Computed values

We ran r2SCAN on Sc4Rh7Ge6 (space group Im-3m) and found that its magnetic moment is 0.0 μB per atom.
We ran r2SCAN on a tetragonal CoBe3(112) slab (space group I4/mmm, tetragonal) and found that its vacuum work function is 5.1 eV.
When orthorhombic BaNd2NiO5 (space group Immm, orthorhombic) is calculated with r2SCAN+U, the mean atomic volume is 15 Å³/atom. Experiment gives it a volume of 14.70 Å³/atom (diffraction).
We ran r2SCAN on Fe6CoGe (space group R-3m) and found that its ΔHf is -0.1 eV atom⁻¹.
We ran r2SCAN on tetragonal Ti5S4 (space group I4/m, tetragonal) and found that its mean atomic volume is 16 Å³/atom.
When tetragonal Fe5Ni2 (space group I4/mmm, tetragonal) is calculated with PBEsol+DMFT at 600 K with a fixed double counting, the magnetic-ion PDOS normalized to the total DOS at the poorer DMFT gap edge (0 when the gap is absent or determined by a wide band) is 0.00 % and the site-averaged persistent magnetic moment μ_Fe in DMFT is 2.01 Bohr magnetons.
When tetragonal copper selenophosphate (space group I-42m, tetragonal) is calculated with r2SCAN, the crystallographic density Dx is 5.46 g/cm^3 and the cohesive energy of the solid is 3.35 eV atom⁻¹.
We ran r2SCAN on a monoclinic CuGaOS(100) slab (space group P21/c, monoclinic) and found that its surface energy σ is 0.2 J m-2.